Computed values

At the HSE06 level, VSc2PO8 (I-4m2) (at 3 GPa) shows a computed band gap of 4.6 eV. In the lab, ScV0.5P0.5O4 (alloy, I41/amd) at ambient pressure shows a band gap of 3.46 eV (295 K, diffuse reflectance). According to PBEsol, NaYCo4O8 (F-43m) has a computed band gap of 0.9 eV. At the PBEsol level, ordered Co3PdSi0.5Ge1.5 (P3m1) (on the lattice of Co6Ni2SiGe3) shows a computed band gap of 0.0 eV. According to HSE06, PbIrBa (P4/nmm) (at 8 GPa) has a computed band gap of 0.0 eV. At the r2SCAN level, Pt3Se (Cmcm) (at 4 GPa) shows a computed band gap of 0.0 eV. According to r2SCAN, Fe3W2P (P63/mmc) has a computed band gap of 0.0 eV. At the HSE06 level, AlNiBa2 (R3m) (on the lattice of Ba2PtAl) shows a computed band gap of 0.0 eV. At the HSE06 level, Cu5MgS5Se (P3m1) (+0.75% biaxial strain in the (0001) plane) shows a computed band gap of 0.0 eV. According to HSE12s+SOC, Pt2SrSbGe (P4/nmm) has a computed band gap of 0.0 eV. According to r2SCAN, GaSeF (C2/m) has a computed band gap of 2.5 eV. At the HSE06 level, Mg5SSeTe3 (R3m) (-1.2% uniaxial strain along [1-100]) shows a computed band gap of 2.5 eV. According to HSE06, UAg2F8 (I4/mmm) has a computed band gap of 2.9 eV. According to HSE06, GaCoNi2O6 (R3) has a computed band gap of 1.8 eV. At the HSE06 level, Ta2CrTe6 (C2/m) shows a computed band gap of 0.0 eV. At the PBEsol+DMFT level, MnScCsI6 (P312) shows a computed band gap of 2.1 eV. According to r2SCAN+SOC, Pt2HfSe5Te (P3m1) has a computed band gap of 0.0 eV.